Computed values

Compound & Space group & experimental value & Method & Result \\
\hline
niocalite Ca$_{7}$NbSi$_{4}$O$_{17}$F & - & - & HSE06 & calculated E$_{g}$ (direct) 5.59 eV \\
trigonal Ca1 Cd2 Sb2 & #164 & - & HSE06 & calculated E$_{g}$ (direct) 0.79 eV; calculated band gap including spin-orbit coupling 0.49 eV; crystallographic density D$_{x}$ 5.82 g cm⁻³; energy relative to competing phases -61 meV atom⁻¹ \\
cubic Ca1 Ce1 H6 Re1 & #216 & - & HSE06 & calculated E$_{g}$ (direct) 2.91 eV; crystallographic density D$_{x}$ 6.24 g cm⁻³; energy relative to competing phases -97 meV atom⁻¹ \\
tetragonal Ge1 Li2 Pb1 S4 & #121 & band gap = 2.41 eV & HSE06 & calculated E$_{g}$ (direct) 3.08 eV; calculated band gap including spin-orbit coupling 2.15 eV \\
PdPS & Pbcn & optical gap = 1.38 eV (single crystal, 298 K, optical transmission), band gap = 1.4 eV (single crystal, 300 to 450 K, thermal gap, twice the activation energy, resistivity vs temperature), density = 5.23 g/cm³ (single crystal, from lattice constants, X-ray diffraction) & HSE06+D3 & calculated E$_{g}$ (direct) 1.97 eV; calculated band gap including spin-orbit coupling 1.75 eV; crystallographic density D$_{x}$ 5.44 g cm⁻³; energy relative to competing phases -68 meV atom⁻¹ \\
orthorhombic N3 Sc1 Y2 & #71 & - & HSE06 & calculated E$_{g}$ (direct) 1.55 eV \\
rhombohedral Ba2 O6 Te1 Zn1 & #166 & - & HSE06 & calculated E$_{g}$ (direct) 3.95 eV \\
rhombohedral Ag2 O6 Te1 Zr1 & #148 & - & HSE06 & calculated E$_{g}$ (direct) 3.65 eV; calculated band gap including spin-orbit coupling 3.49 eV; crystallographic density D$_{x}$ 7.18 g cm⁻³; energy relative to competing phases 10 meV atom⁻¹ \\
K2MnS2 & Ibam & - & HSE06 & calculated E$_{g}$ (direct) 3.78 eV \\
tetragonal Ba1 O4 Se1 & #88 & - & HSE06 & calculated E$_{g}$ (direct) 6.12 eV \\
rhombohedral Ag3 F1 S1 & #146 & - & HSE06 & calculated E$_{g}$ (direct) 1.66 eV \\
Gd$_{3}$Al$_{5}$O$_{12}$ garnet & - & optical gap = 5.87 eV (garnet, UV/vis absorption) & HSE06 & calculated E$_{g}$ (direct) 5.99 eV \\
monoclinic Na2 Re3 Se6 & #15 & - & HSE06 & calculated E$_{g}$ (direct) 2.02 eV \\
tetragonal ordered Cd$_{0.5}$Zn$_{0.5}$S & #115 & - & r2SCAN+rVV10 & calculated E$_{g}$ (direct) 1.91 eV \\
Gd(SO4)F & P21/c & - & HSE06 & calculated E$_{g}$ (direct) 7.42 eV; calculated band gap including spin-orbit coupling 7.23 eV \\
tetragonal ordered Ge$_{0.5}$Si$_{0.5}$O$_{2}$ & #82 & - & HSE06 & calculated E$_{g}$ (direct) 6.87 eV; calculated band gap including spin-orbit coupling 6.80 eV \\
tetragonal Ga1 Ge1 O6 Sb1 & #102 & - & HSE06 & calculated E$_{g}$ (direct) 3.35 eV; calculated band gap including spin-orbit coupling 3.36 eV; crystallographic density D$_{x}$ 6.51 g cm⁻³; energy relative to competing phases -2 meV atom⁻¹ \\
monoclinic Ba6 F26 Zn7 & #12 & - & HSE06 & calculated E$_{g}$ (direct) 7.16 eV \\
rhombohedral C1 N1 Na1 O1 & #160 & - & HSE06 & calculated E$_{g}$ (direct) 6.14 eV \\
monoclinic Bi1 In1 Te1 & #11 & - & HSE06 & calculated E$_{g}$ (direct) 0.80 eV; calculated band gap including spin-orbit coupling 0.21 eV \\
Lu2B4O9 & P-1 & - & HSE06 & calculated E$_{g}$ (direct) 7.83 eV \\
rhombohedral O6 Sc1 Y3 & #148 & - & HSE06 & calculated E$_{g}$ (direct) 6.22 eV \\
orthorhombic Ca1 O6 Sn1 Ti2 & #31 & - & HSE06 & calculated E$_{g}$ (direct) 2.07 eV; calculated band gap including spin-orbit coupling 2.07 eV \\
monoclinic As1 In3 Se3 & #8 & - & HSE06 & calculated E$_{g}$ (direct) 0.92 eV; calculated band gap including spin-orbit coupling 0.89 eV \\
TlYO3 & R3c & - & HSE06 & calculated E$_{g}$ (direct) 2.39 eV; calculated band gap including spin-orbit coupling 2.35 eV; crystallographic density D$_{x}$ 7.85 g cm⁻³; energy relative to competing phases 45 meV atom⁻¹ \\
orthorhombic Ca1 Lu2 O4 & #62 & - & HSE06 & calculated E$_{g}$ (direct) 5.32 eV \\
orthorhombic InS & - & smallest direct gap = 2.58 eV (orthorhombic, single crystal, 10 K, optical absorption), band gap = 1.9 eV (orthorhombic) & HSE06 & calculated E$_{g}$ (direct) 2.45 eV; calculated band gap including spin-orbit coupling 1.88 eV \\
Cs4VCl6 & R-3c & - & HSE06 & calculated E$_{g}$ (direct) 3.86 eV \\
triclinic O12 Y4 Zr3 & #1 & - & HSE06 & calculated E$_{g}$ (direct) 6.07 eV; crystallographic density D$_{x}$ 5.52 g cm⁻³; energy relative to competing phases 9 meV atom⁻¹ \\
AuIn3P2Te2 & P-4m2 & - & HSE06 & calculated E$_{g}$ (direct) 0.15 eV; calculated band gap including spin-orbit coupling 0.00 eV \\
cubic CdS & #216 & band gap = 2.42 eV (sphalerite, 298 K), band gap = 2.4 eV (zincblende, 300 K, direct), density = 4.82 g/cm³ (cubic) & HSE06 & calculated E$_{g}$ (direct) 2.10 eV; calculated band gap including spin-orbit coupling 2.07 eV; crystallographic density D$_{x}$ 4.70 g cm⁻³; energy relative to competing phases -429 meV atom⁻¹ \\
triclinic O12 Sc4 Ti3 & #2 & - & HSEsol & calculated E$_{g}$ (direct) 4.61 eV; crystallographic density D$_{x}$ 4.32 g cm⁻³; energy relative to competing phases 13 meV atom⁻¹ \\